- PbGe4S2Se3 (R3m): PET-OMAD-S (machine-learned potential) (remark: without LO-TO splitting) highest Γ-point phonon frequency 238 cm⁻¹
- Y$_{2}$CuZnAs$_{2}$O$_{2}$ (P$\bar{4}$m2), +1.6% equibiaxial strain in (110): hybrid DFT (HSE06) (remark: without LO-TO splitting) highest Γ-point phonon frequency 541 cm⁻¹
- Pb2ZnSe2Te (P-3m1): DFT-PBEsol (remark: without LO-TO splitting) highest Γ-point phonon frequency 151 cm⁻¹
- As$_{4}$Se$_{3}$ (R$\bar{3}$m): DFT (LDA) (remark: doubtful: it relaxed to a cell whose proportions differ from the given one's by over 8%; without LO-TO splitting) highest Γ-point phonon frequency 261 cm⁻¹
- thortveitite-type Sc$_{2}$Ge$_{2}$O$_{7}$, +1.5% equibiaxial strain in (100): hybrid DFT (HSE06) (remark: without LO-TO splitting) highest Γ-point phonon frequency 1030 cm⁻¹
- hexagonal LiO: DFT-PBEsol (remark: without LO-TO splitting) highest Γ-point phonon frequency 825 cm⁻¹; vs experiment: highest zone-centre phonon 790 cm⁻¹ (powder, Raman)
- monoclinic LuNbS4 (C2/c): DFT-PBEsol (remark: without LO-TO splitting) highest Γ-point phonon frequency 431 cm⁻¹
- CdBe4S2Se3 (Imm2), +1.5% uniaxial strain along [010]: DFT-PBEsol (remark: without LO-TO splitting) highest Γ-point phonon frequency 590 cm⁻¹
- Hf$_{2}$Ti$_{2}$C (P$\bar{3}$m1), at the lattice parameters of Hf$_{2}$Ti$_{2}$O: HSEsol (remark: without LO-TO splitting) highest Γ-point phonon frequency 632 cm⁻¹
- ilmenite-type ZnGeO3 (R-3): DFT-PBEsol (remark: without LO-TO splitting) highest Γ-point phonon frequency 676 cm⁻¹
- Cs$_{2}$Na$_{3}$LiBiAs (Pm): PET-OMat-S (machine-learned potential) (remark: without LO-TO splitting) highest Γ-point phonon frequency 258 cm⁻¹
- Ta2MoN3 (R32), +2% uniaxial strain along [0001], other dimensions held: hybrid DFT (HSE06) (remark: without LO-TO splitting) highest Γ-point phonon frequency 578 cm⁻¹
- rhombohedral Bi, +1.6% equibiaxial strain in (11$\bar{2}$0): hybrid DFT (HSE06) (remark: without LO-TO splitting) highest Γ-point phonon frequency 117 cm⁻¹; vs experiment: unstrained Bi (rhombohedral, R-3m): highest zone-centre phonon 90 cm⁻¹ (single crystal, 300 K, Raman scattering)
- MgCd$_{2}$HgTe$_{4}$ (P3m1): PET-MAD-S 1.6+D3(BJ) (machine-learned potential) (remark: without LO-TO splitting) highest Γ-point phonon frequency 271 cm⁻¹
- In$_{2}$AlPSb$_{2}$ (Cm), at 1 gigapascals: DFT (r2SCAN) (remark: without LO-TO splitting) highest Γ-point phonon frequency 416 cm⁻¹
- ZnGeTeO6 (P312): DFT (r2SCAN) (remark: without LO-TO splitting) highest Γ-point phonon frequency 710 cm⁻¹